First-principles data

compound & space group & system & method & remark & result & measured \\
\hline
eta2-CuAl & - & - & r2SCAN+rVV10 & - & shear modulus μ 81 GPa; elastic modulus (E) 200 GPa & Young's modulus 155 GPa \\
silicon monotelluride (SiTe) & R3m, no. 160 & - & vdW-DF3-opt2 & - & E$_f$ 0.2 eV/atom & - \\
Sc$_2$RhGa & Fm$\bar{3}$m, no. 225 & - & r²SCAN & - & γ (most stable face and termination) 1.28 J/m^2 & - \\
AgCuZnSnTe$_4$ & I$\bar{4}$, no. 82 & - & r²SCAN & - & E$_f$ -0.3 eV/atom & - \\
Li$_3$Ni$_4$SbO$_8$ & C2/m, no. 12 & - & r2SCAN+U & - & calculated min. direct gap 2.29 eV & - \\
Cu$_{16}$Zn$_7$CrSn$_8$S$_{32}$ & C2, no. 5 & - & r²SCAN & - & E$_f$ -0.6 eV/atom & - \\
(01$\bar{1}$5) W$_7$Mo surface & R$\bar{3}$m, no. 166 & - & GGA-PBEsol & - & work function φ 4.3 eV & - \\
MgHf$_3$N$_4$ & R$\bar{3}$m, no. 166 & - & r²SCAN & - & E$_f$ -1.8 eV/atom & - \\
tetragonal BaO2 & I4/mmm & N on O's site & r2SCAN, against HSE06's band edges & - & donor level below the CBM 2.55 eV; deepest defect level measured from the nearest band edge 1.27 eV; acceptor CTL w.r.t. VBM 2.73 eV; classical carrier capture barrier ΔE$_b$ 0.59 eV; acceptor-related photoluminescence band maximum ħω_max 1.61 eV & - \\
Li$_9$Mn$_7$O$_{16}$ & P$\bar{1}$, no. 2 & - & r2SCAN+U & - & shear modulus μ 71 GPa; elastic modulus (E) 175 GPa & - \\
indium(II) telluride (InTe) & R3m, no. 160 & - & HSE06+D3 & - & calculated min. direct gap 1.00 eV; calculated SOC-corrected band gap 0.76 eV; theoretical density 5.94 g/cm3; decomposition energy ΔE$_d$ (compound minus competing phases) -22 meV atom⁻¹ & InTe (I4/mcm): band gap 0.22 eV (polycrystal, optical absorption), density 6.29 g/cm³ (298 K); InTe (tetragonal TlSe-type, I4/mcm): band gap 0.4 eV (77 K, scanning tunnelling spectroscopy) \\
ZrFe$_6$Ge$_6$ & P6/mmm, no. 191 & - & r²SCAN & - & largest site-resolved magnetic moment 2.54 Bohr magnetons; μ$_{0M}$ 0.00 T; unsigned degree of spin polarisation at E$_F$ 0.00 %; FM stabilisation energy against the most favourable competing order -33 meV per magnetic atom & ordered moment 1.96 μB (for Fe, 2 K, powder neutron diffraction) \\
(1 3 0) FeCoB surface & Fmmm, no. 69 & - & r²SCAN & - & surface energy 2.7 J/m^2 & - \\
YAgSn & P6$_3$mc, no. 186 & - & r²SCAN & - & E$_f$ -0.7 eV/atom & - \\
RbTaSBr$_4$ & C2, no. 5 & element: Li & HSE06+D3 & - & average binding energy E$_b$ of Li inserted into the lattice voids 1.69 eV; mean lithium intercalation potential 1.69 V; relative volume change on filling with lithium 10.0 %; energy of the Li-filled structure relative to competing phases 238 meV atom⁻¹; calculated bandgap of the Li-filled structure 1.19 eV & - \\
(1 1 $\bar{1}$) ZrSnO$_4$ surface & P2/c, no. 13 & - & r²SCAN & about 0.4 eV less on a face of like energy & IE (semilocal DFT) 7.67 eV; semilocal electron affinity χ = E$_{vac}$ − E$_C$ 3.52 eV & - \\